At the PBEsol level, Re$_{2}$P [Pnma, #62] shows an elastic stiffness constant C$_{33}$ of 538 GPa, an elastic stiffness constant C$_{44}$ of 227 GPa and an elastic stiffness constant C$_{66}$ of 188 GPa. At the optB86b-vdW level, Bi$_{12}$GeO$_{20}$ [I23, #197] shows an elastic stiffness constant C$_{33}$ of 126 GPa, an elastic stiffness constant C$_{44}$ of 26.8 GPa and an elastic stiffness constant C$_{66}$ of 26.8 GPa. When it is measured, the C44 is 25.5 GPa (single crystal, 300 K). According to PBE, Co$_{3}$Al$_{2}$Si$_{3}$O$_{12}$ [Ia$\bar{3}$d, #230] has an elastic stiffness constant C$_{33}$ of 267 GPa, an elastic stiffness constant C$_{44}$ of 76.5 GPa and an elastic stiffness constant C$_{66}$ of 76.5 GPa. At the HSE06 level, BIBO (BiB$_{3}$O$_{6}$) shows an elastic stiffness constant C$_{33}$ of 128 GPa, an elastic stiffness constant C$_{44}$ of 9.8 GPa and an elastic stiffness constant C$_{66}$ of 70.8 GPa. According to rVV10, Fe$_{3}$Al [Fm$\bar{3}$m, #225] has an elastic stiffness constant C$_{33}$ of 215 GPa, an elastic stiffness constant C$_{44}$ of 144 GPa and an elastic stiffness constant C$_{66}$ of 144 GPa. Experiment gives it a C44 of 131.7 GPa (DO3). According to r2SCAN, smithsonite (ZnCO$_{3}$) has an elastic stiffness constant C$_{33}$ of 173 GPa, an elastic stiffness constant C$_{44}$ of 46.6 GPa and an elastic stiffness constant C$_{66}$ of 76.8 GPa. At the vdW-DF3-opt2 level, PdCrO$_{2}$ [R$\bar{3}$m, #166] shows an elastic stiffness constant C$_{33}$ of 520 GPa, an elastic stiffness constant C$_{44}$ of 48.9 GPa and an elastic stiffness constant C$_{66}$ of 58.9 GPa. According to PBEsol, galena (PbS) has an elastic stiffness constant C$_{33}$ of 149 GPa, an elastic stiffness constant C$_{44}$ of 19.6 GPa and an elastic stiffness constant C$_{66}$ of 19.6 GPa. As measured, PbS (Fm-3m) has a C44 of 23 GPa (300 K).